{"compound": "magnesium hydride", "space_group": "Cmce", "system": "(001) surface plane", "method": "r2SCAN+rVV10", "surface formation energy [J m⁻²]": 0.1}
{"compound": "Cs3VSe4", "space_group": "Pnma", "system": "temperature: 300", "method": "r²SCAN", "lattice thermal conductivity κ_L in the c direction at room temperature from the phonon BTE with the r2SCAN functional [W/(m·K)]": 0.19}
{"compound": "GeSiBr", "space_group": "P63/mmc", "system": "temperature: 300, bands: hse06, carriers: electrons, doping: 19", "method": "phonons at Γ and the response to a field (r2SCAN+rVV10)", "static relative permittivity supplied to AMSET": 7.8, "effective polar optical phonon energy ħω_po [meV]": 16}
{"compound": "TiGeO₄", "space_group": "I4̄m2", "method": "r²SCAN", "Debye velocity v_D [km/s]": 4.51, "longitudinal sound velocity along the fastest direction [km/s]": 8.88, "min. single-crystal sound speed (all directions) [km/s]": 3.76, "longitudinal acoustic impedance of the polycrystalline aggregate [MRayl]": 37.7, "Cahill's glass limit of the phonon thermal conductivity at room temperature [W/(m·K)]": 1.37}
{"compound": "Zn2P2Se6", "space_group": "R-3", "method": "r2SCAN+rVV10", "cell volume per atom [A^3/atom]": 23}
{"compound": "Pt₅AlI₂", "space_group": "I4/mmm", "method": "r2SCAN+D4", "ρ [g/cm^3]": 12.91, "decomposition energy (negative if stable) [meV atom⁻¹]": 142, "electronic density of states at the Fermi level N(E_F) [per eV per atom]": 0.40}
{"compound": "CuGe", "space_group": "Cmcm", "method": "r²SCAN", "cell volume per atom [A^3/atom]": 15}
{"compound": "SrLaTiMoO₆", "space_group": "Pc", "method": "r2SCAN+U", "E_form [eV/atom]": -3.2}
{"compound": "Li₂BiSbSe₂S₂", "space_group": "R3̄m", "method": "optB88-vdW", "ρ [g/cm^3]": 5.23, "decomposition energy (negative if stable) [meV atom⁻¹]": 24}
{"compound": "Li₂Ti₃Pd₂CuIn₃", "space_group": "I4̄m2", "system": "(110) surface plane", "method": "r²SCAN", "surface formation energy [J m⁻²]": 1.7}
{"compound": "LiBiS₂", "space_group": "Pnma", "method": "r²SCAN", "cell volume per atom [A^3/atom]": 24}
{"compound": "Cs₄NiPdSbP₃", "space_group": "Amm2", "system": "temperature: 300", "method": "r²SCAN", "lattice thermal conductivity κ_L in the c direction at room temperature from the phonon BTE with the r2SCAN functional [W/(m·K)]": 0.19}
{"compound": "Pb₄La₂O₇", "space_group": "P1̄", "method": "r2SCAN with independent particles and HSE06's gap, at 589 nm", "Δn at 589 nm (for hν < direct E_g)": 0.103, "refractive index at 589 nm (for photon energies below the direct gap)": 2.24}
{"compound": "GaGe₂P", "space_group": "I4̄2d", "method": "HSE06", "computed VBM–CBM gap [eV]": 1.0}
{"compound": "KCuAl₂Te₄", "space_group": "I4̄", "method": "DD-RSH-CAM with spin-orbit coupling", "computed VBM–CBM gap [eV]": 1.9}
{"compound": "Cu₂CdGeO₄", "space_group": "P2/m", "method": "r2SCAN with independent particles and HSE06's gap, at 589 nm", "Δn at 589 nm (for hν < direct E_g)": 0.265, "refractive index at 589 nm (for photon energies below the direct gap)": 2.28}
{"compound": "Cs4K3GaAs2", "space_group": "C2/m", "system": "wavelength: 555, thickness: 200", "method": "r2SCAN, for the best-conducting or the mean polarisation", "E_pl of the lowest plasmon mode (best-conducting or average polarization) [eV]": 1.70}
{"compound": "ordered NiTa₀.₂₅Nb₀.₇₅SbO₆", "space_group": "P2", "system": "gap: HSE06, wavelength: 193, period: 100, width: 30, height: 150", "method": "r2SCAN+U with the gap of HSE06, with independent particles", "thin-film refractive index (n) at λ = 193 nm": 2.12, "Im(ñ) of the film at 193 nm": 1.07}
{"compound": "Si2Te3", "space_group": "C2", "system": "temperature: 600, bands: hse06, carriers: electrons, doping: 19", "method": "AMSET without the carriers' screening of phonons (r2SCAN's bands fitted to HSE06's, with spin-orbit coupling)", "AMSET-predicted Seebeck coefficient α at 600 K for 10¹⁹ cm⁻³ electron doping [μV K⁻¹]": -395, "peak n-type thermoelectric power factor S²σ at 600 K from AMSET [μW/(cm K²)]": 16.1, "maximum n-type power factor along the best axis at 600 K (AMSET) [μW/(cm K²)]": 32.0, "best-to-worst-axis S²σ ratio at 600 K from AMSET, at the electron concentration that maximizes the best-axis S²σ": 8.7, "zT_max (n-type, 600 K, assumed κ_lat)": 0.68}
{"compound": "SrCo₂Al₉", "space_group": "P6/mmm", "system": "(112̄0) surface plane, spin-restricted", "method": "r²SCAN", "work function φ [eV]": 4.1}
{"compound": "Tl₂CaO₂", "space_group": "P3̄m1", "method": "r²SCAN", "ρ [g/cm^3]": 8.16, "cohesive energy [eV/atom]": 4.09}
{"compound": "Sr₃LaAgMn₂O₉", "space_group": "P321", "method": "r²SCAN", "cell volume per atom [A^3/atom]": 13}
{"compound": "PtSnS₄", "space_group": "P2/m", "method": "r2SCAN+rVV10", "shear modulus μ [GPa]": 28, "E [GPa]": 68}
{"compound": "CaCu₂Si₂", "space_group": "I4/mmm", "measured": "bulk modulus = 93 GPa", "method": "r2SCAN+rVV10", "bulk modulus [GPa]": 104}
{"compound": "OsAl₂", "space_group": "Fddd", "method": "HSEsol", "computed minimum direct energy gap [eV]": 1.55, "ρ [g/cm^3]": 9.97}
{"compound": "PtIr₂O₆", "space_group": "P4₂/mnm", "method": "PBEsol", "E_form [eV/atom]": -0.8}
{"compound": "Au₃In₂Ga", "space_group": "Cmcm", "method": "r²SCAN", "magnetic moment per atom [μ_B/atom]": 0.0}
{"compound": "Bi₂GaAsTe₆", "space_group": "P3m1", "system": "(011̄4) surface plane", "method": "r2SCAN+rVV10", "surface formation energy [J m⁻²]": 0.3}
{"compound": "Os4Ge3Si", "space_group": "R3", "method": "r²SCAN", "ρ [g/cm^3]": 14.48, "decomposition energy (negative if stable) [meV atom⁻¹]": 137, "cohesive energy [eV/atom]": 6.09}
{"compound": "A-site-ordered perovskite calcium copper titanate", "measured": "bulk modulus = 212 GPa (powder, energy-dispersive X-ray diffraction to 46 GPa at room temperature)", "method": "r2SCAN+U", "bulk modulus [GPa]": 227}
{"compound": "Ca₈Mg₂NiPt", "space_group": "Imm2", "method": "r²SCAN", "bulk modulus [GPa]": 30}
{"compound": "HfNb₁₁In₂Sb₂", "space_group": "Fmm2", "method": "r²SCAN", "computed VBM–CBM gap [eV]": 0.0}